Calculations on ScPtBi [F-43m] with PET-OMAD-S (machine-learned potential) yield a modulus of rigidity (Hill average) of 47.18 GPa, a Young's modulus (Voigt–Reuss–Hill average) of 123.0 GPa, an elastic stiffness coefficient c11 of 156.2 GPa, an elastic stiffness coefficient c12 of 77.97 GPa, an elastic stiffness coefficient c44 of 53.46 GPa and a Γ-point frequency of the computational cell's topmost phonon branch of 224.0 cm^-1.

With HSE, we obtain for PbTi2O5 [Pmmn] a calculated smallest direct gap of 3.909 eV.

Calculations on Ta2WRu2 [I4mm] with GGA-PBEsol yield an out-of-plane (c-axis) ρλ product of 8.812 10⁻¹⁶ Ω m².

With r²SCAN, we obtain for Pb5Mg2S5Se2 [R3m] a lowest optical phonon frequency at Γ (imaginary shown as negative) of 26.43 cm^-1, a Tr(κL)/3 at 300 K of 1.002 W/(m·K), a κL (⊥ c, 300 K) of 1.029 W/(m·K), a κL along the c axis at 300 K of 0.948 W/(m·K) and an isotropic average of the lattice thermal conductivity tensor at 300 K in the absence of isotopic disorder of 1.003 W/(m·K).

With PET-MAD-S 1.6 (machine-learned potential), we obtain for SrMgSi4 [P6/mmm] (remark: without LO-TO splitting) a top zone-centre optical mode of 309 cm^-1.

With GGA-PBEsol, we obtain for chalcopyrite-type ZnGeP2 ((001) plane strained biaxially by -1.5%, remaining dimensions unchanged) a lowest optical phonon frequency at Γ (imaginary shown as negative) of 89.77 cm^-1.

With GGA-PBEsol, we obtain for Fe2Ni2Al [R-3m] (remark: without LO-TO splitting) a top zone-centre optical mode of 353 cm^-1.

With r²SCAN, we obtain for In5Ga2Sb3As4 [R3m] (-3.6% [0001] uniaxial strain, lateral dimensions fixed) a lowest optical phonon frequency at Γ (imaginary shown as negative) of 22.06 cm^-1.

When unstrained AlP (F-43m) is measured, the electronic permittivity is 7.54 and the thermal conductivity is 0.9 W/(cm K), or 90 W/(m K) (300 K). When unstrained AlP (cubic, F-43m) is measured, the thermal conductivity is 92 W/(m K). When unstrained AlP (zincblende, F-43m) is measured, the thermal conductivity is 0.9 W/(cm K). Calculations on zincblende AlP [F-43m] ((111) biaxial strain, ε = +1.5%) with GGA-PBEsol yield a lowest optical phonon frequency at Γ (imaginary shown as negative) of 420.5 cm^-1, an average ε∞ of 8.356, a Tr(κL)/3 at 300 K of 79.79 W/(m·K), a κL (⊥ c, 300 K) of 78.72 W/(m·K), a κL along the c axis at 300 K of 81.93 W/(m·K) and an isotropic average of the lattice thermal conductivity tensor at 300 K in the absence of isotopic disorder of 79.79 W/(m·K).

With GGA-PBEsol, we obtain for Ba2CdS3 [Immm] a lowest optical phonon frequency at Γ (imaginary shown as negative) of -100.3 cm^-1, an average ε∞ of 6.282 and a long-wavelength refractive index n∞ averaged over polarisation directions of 2.506.

With r²SCAN+D3(BJ), we obtain for Ca3SbBr2Cl [P4/mmm] a ΔEf of -2.1 eV/atom.

Calculations on TiAuZnAl [F-43m] with HSE03+SOC yield a mean atomic volume of 16 Å^3/atom.

When ZrAs (P63/mmc) is measured, the volume is 20.16 Å³/atom (diffraction). With SevenNet-0 (machine-learned potential), we obtain for TiP-type ZrAs [P63/mmc] (started as P63/mmc) a mean atomic volume of 21 Å^3/atom.

Calculations on ordered Mg0.25Hg0.5Zn0.25Se [R3m] (uniaxial strain ∥ [0001]: +2.4%) with r²SCAN+SOC yield a calculated smallest direct gap of 0.302 eV.

Calculations on V3Cr2W7 [Immm] with PET-OMAD-S (machine-learned potential) yield a mean atomic volume of 14 Å^3/atom.

Calculations on ordered Ba0.5Sr0.5Ag2 [Immm] (using the BaSrCu4 cell parameters) with SG4 yield a near-Fermi-level density of states (DOS, window half-width ≈ 0.2 eV) of 0.425 states/eV per atom.

With r²SCAN+D3(BJ)-ATM+SOC, we obtain for LaAg4Si2 [I4/mmm] a near-Fermi-level density of states (DOS, window half-width ≈ 0.2 eV) of 0.313 states/eV per atom.

Calculations on Zr2InAl [P4/mmm] with HSE yield a Debye temperature derived from elastic moduli of 360.7 K.

With HSE, we obtain for PbAg2SiSTe3 [Cm] a mass density of 5.985 g/cm³, an average nearest-neighbor distance of 2.480 Å, a cell parameter a of 9.428 Å, a b lattice parameter of 10.10 Å, a c-axis lattice parameter of 6.888 Å and a conventional-cell β of 132.9 deg.

Calculations on ScNi2P2 [P-3m1] with HSE (remark: doubtful: the average over energy may be far from the value at the Fermi level itself, and can even change the other way) yield a near-Fermi-level density of states (DOS, window half-width ≈ 0.2 eV) of 0.459 states/eV per atom.

With rVV10, we obtain for CaTc2O8 [P-3m1] an effective mass of electrons of 1.85 m_e.

Calculations on Mg4MnSe2Te3 [Imm2] with PET-OMat-S (machine-learned potential) (remark: not the ground state; without LO-TO splitting) yield a top zone-centre optical mode of 293 cm^-1.

Calculations on Ni2AuIn2 [P3m1] with GGA-PBEsol yield a ΔEf of -0.2 eV/atom.

Calculations on In2AlN3 [P-3m1] (at 9 GPa) with r²SCAN yield a cell parameter a of 3.109 Å, a c-axis lattice parameter of 7.710 Å, a mass density of 7.686 g/cm³, an average nearest-neighbor distance of 2.175 Å, a shortest bond length from In to its first coordination sphere of 2.255 Å and a longest In bond length in the first coordination shell of 2.282 Å.